Computed values

[DFT (PBEsol)] TiIrSi2 (titanium iridium silicide) in Pmc2_1: electron-phonon resistivity at 300 K = 65 μΩ·cm
[DFT (PBEsol)] Mo-W compound MoW3 in P2/m, at the lattice parameters of TiW3: electron-phonon resistivity at 300 K = 5 μΩ·cm
[DFT (PBEsol)] WAlB MAB phase: electron-phonon resistivity at 300 K = 20 μΩ·cm
[DFT (PBEsol)] Ti-Nb-W-Cu compound TiNbWCu in Pmmm: electron-phonon resistivity at 300 K = 20 μΩ·cm
[DFT (PBEsol)] Pd-Zn-In compound PdZnIn4 in P4/mmm: electron-phonon resistivity at 300 K = 8 μΩ·cm
[DFT (r2SCAN)] Zr-Cu-Sn compound ZrCuSn in P-6m2 (remark: doubtful): electron-phonon resistivity at 300 K = 134 μΩ·cm
[DFT (r2SCAN)] Y-Sc-In compound Y2ScIn2 in Immm: electron-phonon resistivity at 300 K = 85 μΩ·cm
[DFT (r2SCAN)] V2GaC in R-3m: electron-phonon resistivity at 300 K = 25 μΩ·cm
[DFT (PBEsol)] Y2IrGa3 in Cm: electron-phonon resistivity at 300 K = 46 μΩ·cm
[DFT (PBEsol)] Ti2CN in Pmmn: electron-phonon resistivity at 300 K = 13 μΩ·cm
[DFT (r2SCAN)] Sc2ZrS4 (scandium zirconium sulfide) in Cmmm: electron-phonon resistivity at 300 K = 48 μΩ·cm
[DFT (PBEsol)] Ti2VGe2Si4 in C222: electron-phonon resistivity at 300 K = 15 μΩ·cm
[DFT (r2SCAN)] TaWMo2N4 in P-3m1: electron-phonon resistivity at 300 K = 18 μΩ·cm
[DFT (PBEsol)] BaAuSi3 (barium gold silicide) in I4mm: electron-phonon resistivity at 300 K = 16 μΩ·cm
[DFT (PBEsol)] V2CGe in R3m: electron-phonon resistivity at 300 K = 21 μΩ·cm [experiment: V2CGe (P63/mmc): resistivity = 21 μΩ cm (295 K)]
[DFT (r2SCAN)] Ti2RuCu in Fm-3m: electron-phonon resistivity at 300 K = 28 μΩ·cm
[DFT (r2SCAN)] Mg2Pt4Zn2B (magnesium platinum zinc boride) in I4/mmm: electron-phonon resistivity at 300 K = 19 μΩ·cm
[DFT (r2SCAN)] Nb-V-Zn compound Nb2VZn in P4/mmm: electron-phonon resistivity at 300 K = 41 μΩ·cm
[DFT (r2SCAN)] RuNiSi2 in P4mm: electron-phonon resistivity at 300 K = 49 μΩ·cm
[DFT (PBEsol)] Co-In compound CoIn4 in Pm-3m: electron-phonon resistivity at 300 K = 32 μΩ·cm
[DFT (r2SCAN)] BaPtAl2 in R-3m: electron-phonon resistivity at 300 K = 43 μΩ·cm
[DFT (r2SCAN)] NbTiVSi6 in Fmm2: electron-phonon resistivity at 300 K = 27 μΩ·cm
[DFT (r2SCAN)] Y3Ga in P4/mmm: electron-phonon resistivity at 300 K = 84 μΩ·cm
[DFT (r2SCAN)] LaHfNi2Ge2 (lanthanum hafnium nickel germanide) in P-3m1: electron-phonon resistivity at 300 K = 48 μΩ·cm